{"formula": "rhombohedral Cs3Hf4N8O8Sc8", "sg": "R-3m, rhombohedral", "xc": "r²SCAN+rVV10", "formation energy [eV/atom]": -2.7}
{"formula": "monoclinic hafnium titanate", "sg": "P2/c, monoclinic", "experiment": "HfTiO4 (orthorhombic alpha-PbO2 type, disordered, Pbcn): formation enthalpy = -2034 kJ/mol, or -3.513 eV/atom (powder, 298 K, oxide-melt solution calorimetry with tabulated oxide enthalpies)", "xc": "r²SCAN", "formation energy [eV/atom]": -3.5}
{"formula": "orthorhombic elemental iron", "sg": "Fmmm, orthorhombic", "xc": "r²SCAN", "formation energy [eV/atom]": 0.1}
{"formula": "orthorhombic Al7Rh5Sc", "sg": "Imm2, orthorhombic", "xc": "GGA-PBEsol", "formation energy [eV/atom]": -0.8}
{"formula": "rhombohedral Cl12CrZr6", "sg": "R-3, rhombohedral", "xc": "r²SCAN+rVV10", "formation energy [eV/atom]": -1.9}
{"formula": "orthorhombic PdSSi", "sg": "Pca2_1, orthorhombic", "xc": "r²SCAN+rVV10", "formation energy [eV/atom]": -0.6}
{"formula": "monoclinic KO12Sb2Tl3V2", "sg": "Pm, monoclinic", "xc": "r²SCAN+rVV10", "formation energy [eV/atom]": -1.9}
{"formula": "monoclinic BeGe2Pt4Si", "sg": "P2_1, monoclinic", "xc": "GGA-PBEsol", "formation energy [eV/atom]": -0.6}
{"formula": "orthorhombic CoPd2", "sg": "Immm, orthorhombic", "xc": "r²SCAN", "formation energy [eV/atom]": 0.0}
{"formula": "cubic Al2B6Ir8Ni13", "sg": "Fm-3m, cubic", "xc": "r²SCAN", "formation energy [eV/atom]": -0.3}
{"formula": "tetragonal BeHg4Se8Zn3", "sg": "P-4, tetragonal", "xc": "r²SCAN+rVV10", "formation energy [eV/atom]": -0.5}
{"formula": "Al2Cr2Te5", "sg": "P63/mmc", "xc": "r²SCAN+rVV10", "formation energy [eV/atom]": -0.4}
{"formula": "monoclinic CuMo4Na7O16", "sg": "P2/m, monoclinic", "xc": "r²SCAN", "formation energy [eV/atom]": -2.1}
{"formula": "rhombohedral BiO24P6TaTi2", "sg": "R3, rhombohedral", "xc": "r²SCANh", "formation energy [eV/atom]": -2.5}
{"formula": "BiAuCl4", "sg": "P4122", "xc": "r²SCAN", "formation energy [eV/atom]": -0.8}
{"formula": "hexagonal BeZn3", "sg": "P6_3/mmc, hexagonal", "xc": "r²SCAN+rVV10", "formation energy [eV/atom]": 0.1}
{"formula": "monoclinic AlBr8Pa", "sg": "Pm, monoclinic", "xc": "r²SCAN", "formation energy [eV/atom]": -1.5}
{"formula": "trigonal MgO6PdTe", "sg": "P312, trigonal", "xc": "HSE", "formation energy [eV/atom]": -1.2}
{"formula": "LaWN3", "sg": "R3c", "xc": "r²SCAN", "formation energy [eV/atom]": -1.2}
{"formula": "rhombohedral Au3Ir3NiPt3", "sg": "R-3m, rhombohedral", "xc": "r²SCAN", "formation energy [eV/atom]": 0.2}
{"formula": "tetragonal CdNaPt4Si2", "sg": "I4/mmm, tetragonal", "xc": "r²SCAN", "formation energy [eV/atom]": -0.3}
{"formula": "monoclinic AlInRb2S4", "sg": "C2, monoclinic", "xc": "r²SCAN+rVV10", "formation energy [eV/atom]": -1.3}
{"formula": "Ti9C8", "sg": "R-3", "xc": "r²SCAN", "formation energy [eV/atom]": -1.0}
{"formula": "tetragonal Ir4Pt8Th", "sg": "I4/mmm, tetragonal", "xc": "r²SCAN", "formation energy [eV/atom]": -0.3}